First-principles data

Formula; Symmetry; System; observed; Functional; Remark; Result
tetragonal CdO4Sn3; No. 99; -; -; rev-vdW-DF2; -; electron effective mass 0.94 m_e
trigonal NbSe4Zr; No. 164; -; -; PBE+D3(BJ); -; DOS near E_F (about ±0.4 eV) 0.408 states/eV per atom
orthorhombic Al3N5Y2; No. 71; on the lattice of Y2Sc3N5; -; PBEsol; without LO-TO splitting; maximum zone-center phonon frequency (no LO-TO splitting) 626 cm-1
tetragonal CrMn2NSc; No. 123; -; -; LDA; doubtful; magnetic moment per atom 0.5 μB/atom
triclinic Ge2O6Sn; No. 1; P1 order with 67% unlike pairs; -; optB88-vdW; -; calculated energy band gap 2.0 eV
orthorhombic Cu3Ni; No. 47; -; -; PBE; -; avg. Fermi velocity v_F 4.674 10⁵ m/s
monoclinic BrCs3I2; No. 12; at 3 GPa; -; PBE0@PBE; -; calculated energy band gap 5.6 eV
layered perovskite SRO214; -; +2% uniaxial strain along [100], other dimensions held; -; PET-OMat-S (machine-learned potential); -; "ΔE vs. the undeformed cell 3.333 meV atom⁻¹; applied uniaxial stress (σ > 0 for tension) 3.816 GPa"
In3GaO6; R3; -3% biaxial strain in the (0001) plane, other dimensions held; -; HSE06@PBE; -; calculated energy band gap 3.1 eV
tetragonal CdMnO3; No. 140; -; -; r2SCAN; doubtful; harmonic mean of the directional hole effective masses 2.388 m_e
rhombohedral Ge5N8Sn; No. 166; -; -; PBE; -; "lattice parameter along the a axis 5.967 Å; c lattice constant 14.76 Å; crystallographic density D_x 6.502 g cm⁻³; average nearest-neighbour interatomic distance 1.966 Å"
TaSiC2; P3m1; -; -; AM05; -; V/N 12 Å^3/atom
monoclinic SSe6TeW4; No. 8; -2.25% biaxial strain in the (100) plane; -; rev-vdW-DF2; doubtful; electron effective mass 0.45 m_e
4H-carborundum; -; -; electronic permittivity 6.78 (4H, along c); PBEsol; -; "wavenumber of the lowest-lying optical phonon at the Brillouin zone centre (negative if imaginary) 188.7 cm-1; average high-frequency dielectric constant 7.209"
tetragonal Ga2LaO6Y; No. 123; at 6 GPa; -; PET-OMat-S (machine-learned potential); -; V/N 11 Å^3/atom
hexagonal CsAsO2 (caesium metaarsenite); No. 194; -; -; MACE-MPA-0 (machine-learned potential); -; "single-crystal elastic constant C44 30.36 GPa; Poisson's ratio (Voigt–Reuss–Hill average) 0.275; longitudinal wave speed c_L in a polycrystal 4.529 km s⁻¹; polycrystalline shear wave velocity 2.522 km s⁻¹; Debye temperature derived from elastic moduli 323.3 K"
orthorhombic Ta3N5 (tritantalum pentanitride); No. 63; -3% biaxial strain in the (001) plane; -; PET-MAD-S 1.6+D3(BJ) (machine-learned potential); -; "ΔE vs. the undeformed cell 34.74 meV atom⁻¹; ⟨σ_∥⟩ (tension positive) -15.10 GPa"
trigonal Cd3Se2Te2Zn; No. 156; -1.5% uniaxial strain along [0001]; -; Stillinger-Weber (force field); -; wavenumber of the lowest-lying optical phonon at the Brillouin zone centre (negative if imaginary) 39.03 cm-1
zinc-blende beryllia; -; -; -; PW91; doubtful: it includes the strain energy of another functional's geometry; relative energy vs. the wurtzite polymorph 5.66 meV atom⁻¹
rhombohedral O3SSn2; No. 166; -; -; LAK; -; calculated minimum vertical band gap 2.630 eV
pyrite-type AlHO2; -; +0.8% uniaxial strain along [001]; -; PBE; -; harmonic mean of the directional hole effective masses 1.095 m_e
orthorhombic AlGa2N3; No. 71; -; AlGa2N3 (alloy, P63mc): band gap 4.09 eV (film, photoluminescence peak); LDA; -; calculated minimum vertical band gap 1.251 eV
orthorhombic CrSBr (chromium sulfur bromide); No. 59; at 4 GPa; "CrSBr (Pmmn) at ambient pressure: density 4.099 g/cm³ (single crystal, 294 K, X-ray density, single-crystal X-ray diffraction); CrSBr (orthorhombic FeOCl-type, Pmmn): a = 3.507, b = 4.748, c = 7.934 Å (160 K, Pmnm setting, neutron powder diffraction, on the paper's own axes)"; rev-vdW-DF2; -; "lattice parameter along the a axis 3.478 Å; unit-cell edge length b 4.672 Å; c lattice constant 7.297 Å; crystallographic density D_x 4.591 g cm⁻³; average nearest-neighbour interatomic distance 2.398 Å; shortest Cr nearest-neighbour distance 2.362 Å"
tetragonal BaCdFP; No. 129; +4.5% biaxial strain in the (001) plane; -; PBE; -; "ΔE vs. the undeformed cell 22.97 meV atom⁻¹; ⟨σ_∥⟩ (tension positive) 3.349 GPa"
chalcopyrite cadmium germanium diphosphide; -; -1.5% uniaxial strain along [100]; unstrained CdGeP2 (I-42d): volume 22.15 Å³/atom (diffraction); PET-MAD-S 1.6+D3(BJ) (machine-learned potential); -; V/N 22 Å^3/atom
monoclinic La2O8SbTa; No. 8; +2% biaxial strain in the (010) plane; -; PBEsol; -; V/N 14 Å^3/atom
monoclinic NbO5Ta; No. 10; +1.5% biaxial strain in the (001) plane; -; PET-MAD-S 1.6 (machine-learned potential); -; "ΔE vs. the undeformed cell 7.126 meV atom⁻¹; ⟨σ_∥⟩ (tension positive) 5.585 GPa"
cubic CMn3Sn; No. 221; +2% biaxial strain in the (001) plane; -; PET-OMat-S (machine-learned potential); -; V/N 12 Å^3/atom
trigonal S3Se3Sn2Ti; No. 156; +0.8% biaxial strain in the (0001) plane; -; r2SCAN+rVV10; -; harmonic mean of the directional hole effective masses 0.735 m_e
In3GaSb4; P3m1; -; -; PBEsol; -; V/N 33 Å^3/atom
tetragonal LiOH (anhydrous lithium hydroxide); No. 129; -; -; PBE+D4; -; calculated energy band gap 4.2 eV
HfS2Se2Sn; -; 2D form, +1.5% biaxial strain in its plane; -; PBEsol; -; electron work function 6.0 eV